At the r2SCAN level, CaO3Sn [R3c] shows a lowest optical phonon at the zone centre (negative if imaginary) of 167.1 cm⁻¹.

According to MS2, SrCaNI [P-3m1] (remark: doubtful: it includes the strain energy of another functional's geometry) has a formation energy of -1.22 eV/atom.

According to PET-MAD-S 1.6 (machine-learned potential), Sc2In2S [R-3m] (-0.5% uniaxial strain along [11-20]) has a volume of 22.3 Å³/atom.

At the PET-OMAD-S (machine-learned potential) level, PdRh2Zr [P4/mmm] shows a volume of 15.1 Å³/atom.

At the PBEsol level, tetragonal zircon BiO4V [I4_1/amd] shows a mean lattice thermal conductivity at 300 K of 2.504 W/(m K), a lattice thermal conductivity across the c axis at 300 K of 2.151 W/(m K), a lattice thermal conductivity along the c axis at 300 K of 3.209 W/(m K) and a mean lattice thermal conductivity at 300 K with a single isotope of each element of 2.505 W/(m K). In the lab, BiO4V (C2/c) shows a thermal conductivity of 1.74 W/(m K) (polycrystal, 96% dense, 295 K, laser flash diffusivity with DSC heat capacity).

At the r2SCAN level, CsH2PtRb [R3m] shows a formation energy of -0.38 eV/atom.

At the HSE06 level, NbO5V [Pmn2_1] (+1.6% (001) biaxial strain) shows a theoretical smallest direct gap of 3.640 eV.

According to PBEsol, RbLaIn2Cl6 [R3] has an elastic constant C33 of 10.83 GPa, an elastic constant C44 of 4.43 GPa, a Poisson's ratio (Hill average) of 0.397, a longitudinal speed of sound in a polycrystal of 2.297 km/s, a transverse speed of sound in a polycrystal of 0.950 km/s and an elastic Debye temperature of 97.77 K.

At the PBEsol level, ordered Mg0.25Cd0.5Hg0.25S [Pm] shows a formation energy of -0.73 eV/atom.

At the PET-OMat-S (machine-learned potential) level, CaCu3Sc2 [P4/mmm] (remark: without LO-TO splitting) shows a highest zone-center phonon of 222 cm-1.

At the HSE06 level, MoRe2Ti [Fm-3m] shows a density of states within about 0.2 eV of the Fermi level of 0.208 states/eV per atom and a mean Fermi velocity of 3.675 10⁵ m/s.

At the r2SCAN level, GaAl3P3Sb [Amm2] shows a formation energy of -0.53 eV/atom.

According to SevenNet-l3i5 (machine-learned potential), BaMgAl3 [I-4m2] (+2% uniaxial strain along [100]) has a lowest optical phonon at the zone centre (negative if imaginary) of 82.93 cm⁻¹.

At the PBEsol level, Al3In2IrSc3 [P-62m] shows a resistivity at 300 K of 25.7 μΩ cm.

According to PBEsol, AgCa2Sr [P4mm] has a formation energy of -0.13 eV/atom.

At the PBEsol level, RhSnSr [P4/nmm] shows a density of states within about 0.4 eV of the Fermi level of 0.723 states/eV per atom.